Simulation summary

Within PBEsol, the potassium zinc phosphide K4ZnP2 (space group R-3m) is found to have a volume of 33 Å³ per atom. Experimentally, it has a volume of 34.53 Å³/atom (diffraction). Within PBE+D3, thortveitite-type indium pyrosilicate (uniaxial strain ε = -2.4% along [100]) is found to have a volume of 12 Å³ per atom. Experimentally, unstrained In2Si2O7 (C2/m) has a volume of 11.89 Å³/atom (300 K, diffraction). the indium gallium aluminum antimonide InGaAlSb3 (space group P3m1) (uniaxial strain ε = +0.75% along [1-100]) was studied in PBEsol, where its energy relative to the unstrained cell equals 0.309 meV/atom and its uniaxial stress, positive in tension equals 0.469 GPa. Within PBEsol, LaNbC2 (space group R-3m) is found to have a volume of 14 Å³ per atom. Within SCAN, TiSnS2Se2 (space group Pm) (in the unit cell of ZrSnS2Se2) is found to have a density of states within about 0.2 eV of the Fermi level of 0.200 states/eV per atom. the cadmium scandium oxide CdSc2O4 (space group Fd-3m) (in the unit cell of CdIn2O4) was studied in MACE-MPA-0 (machine-learned potential) (remark: without LO-TO splitting), where its top optical phonon equals 535 cm⁻¹. ordered Ge1.5Si1.5N4 (space group R3) (uniaxial strain ε = +1.5% along [0001]) was studied in r2SCAN, where its theoretical band gap equals 3.5 eV. Mn5Co4Pt (space group P4/mmm) was studied in PBE, where its net moment equals 2.1 μB per atom. the zirconium molybdenum phosphide ZrMoP (space group P-62m) was studied in MACE-MPA-0 (machine-learned potential), where its volume equals 16 Å³ per atom. Na2BeSiO4 (space group Pc) was studied in MACE-MPA-0 (machine-learned potential), where its lowest optical phonon at the zone centre (negative if imaginary) equals 121.1 cm⁻¹. Within r2SCAN, NiHg4 (space group Im-3m) (at 1.5 GPa) is found to have a volume of 22 Å³ per atom. Within Tersoff (force field), high quartz (silicon(IV) oxide) (-3% (0001) biaxial strain) is found to have an energy relative to the unstrained cell of 8.250 meV/atom and a mean in-plane stress, positive in tension of -3.043 GPa.